Calculated properties

[HSE] Be4TeO7 (F-43m): calculated direct gap Eg^dir = 3.53 eV, calculated band gap with SOC = 3.53 eV
[HSE] V2O5 (C2): calculated direct gap Eg^dir = 2.49 eV; vs experiment: V2O5 (Pmmn): smallest direct gap 2.3 eV (powder, diffuse reflectance)
[HSE] WSrON2 (Amm2): calculated direct gap Eg^dir = 3.03 eV
[HSE] GeSb2Se4 (R3m): calculated direct gap Eg^dir = 0.32 eV
[HSE] CaTa4O11 (P6322): calculated direct gap Eg^dir = 5.22 eV; vs experiment: band gap 4.5 eV (optical transmission)
[r2SCAN+U+rVV10] Mn2PbTlSeBr5 (P21/m): calculated direct gap Eg^dir = 2.67 eV
[HSE] Pb2S5 (C2): calculated direct gap Eg^dir = 1.85 eV
[HSE] MnSi6C5N2 (Cmc21): calculated direct gap Eg^dir = 3.74 eV
[HSE] CoIrSb6 (C2/m): calculated direct gap Eg^dir = 0.46 eV, calculated band gap with SOC = 0.46 eV
[r²SCAN] BiCuTe2 (R3m): calculated direct gap Eg^dir = 0.37 eV
[HSE] ZnS (P63/mmc): calculated direct gap Eg^dir = 2.56 eV, ρ = 4.01 g/cm3, energy relative to the most stable decomposition products = 170 meV/atom; vs experiment: ZnS (phase not stated): density 4.079 g/cm³ (300 K); ZnS (sphalerite, F-43m): band gap 3.54 eV (298 K)
[HSE] SnAu2ZnS4 (C2/m): calculated direct gap Eg^dir = 1.36 eV
[HSE] Sn3In10Tl2Te19 (C2): calculated direct gap Eg^dir = 1.49 eV
[HSE] In4RaSe7 (Pc): calculated direct gap Eg^dir = 2.07 eV
[r2SCAN+U] MoSrRa2O6 (C2/m): calculated direct gap Eg^dir = 2.64 eV
[HSE] Zn4H2SCl4 (P63mc): calculated direct gap Eg^dir = 4.90 eV, ρ = 2.74 g/cm3, energy relative to the most stable decomposition products = 29 meV/atom
[HSE] CaO (Cmmm): calculated direct gap Eg^dir = 4.26 eV, ρ = 3.04 g/cm3, energy relative to the most stable decomposition products = 131 meV/atom; vs experiment: CaO (NaCl type, Fm-3m): smallest direct gap 6.88 eV (single crystal, 2 K, direct gap at X point); CaO (lime, cubic, Fm-3m): density 3.32 g/cm³
[HSE] In4Te2S (Pnnm): calculated direct gap Eg^dir = 0.47 eV
[r²SCAN] MgNaRbCl4 (P21/c): calculated direct gap Eg^dir = 5.49 eV
[HSE] Sn5P12S5 (P21): calculated direct gap Eg^dir = 0.83 eV
[r2SCAN+rVV10] GaLiGeSe4 (I-4): calculated direct gap Eg^dir = 2.43 eV
[HSE] Os8Al4Ge3Si6 (C2/c): calculated direct gap Eg^dir = 1.34 eV
[HSE] ScCuBaTe3 (Cmcm): calculated direct gap Eg^dir = 1.28 eV
[HSE06+D3] CuSbTe2 (Pnma): calculated direct gap Eg^dir = 1.19 eV, ρ = 6.76 g/cm3, energy relative to the most stable decomposition products = 34 meV/atom
[HSE] Bi2Pb3Te6 (Cmcm): calculated direct gap Eg^dir = 0.87 eV
[HSE] AlCd2CuTe4 (I-4): calculated direct gap Eg^dir = 1.79 eV
[HSE] AlGaAuAgTe4 (I-4): calculated direct gap Eg^dir = 1.19 eV
[r²SCAN] GaLuCs2O4 (Cc): calculated direct gap Eg^dir = 3.64 eV
[r2SCAN+rVV10] VNaCl6 (C2/c): calculated direct gap Eg^dir = 0.97 eV
[HSE] Si2ON2 (Cmc21): calculated direct gap Eg^dir = 6.61 eV
[r²SCAN] BeHgTe2 (I-42d): calculated direct gap Eg^dir = 1.43 eV, calculated band gap with SOC = 1.16 eV
[HSE] Lu2IBr5 (Fdd2): calculated direct gap Eg^dir = 4.81 eV